First-principles data

HSE06 gives ordered Al2CSe0.5S0.5 (I-4) a volume of 15.8 Å³ per atom.
r2SCANh gives N3 Sr2 Ta1 (C2/c) a volume of 17.7 Å³ per atom. As measured, it has a volume of 17.68 Å³/atom (diffraction).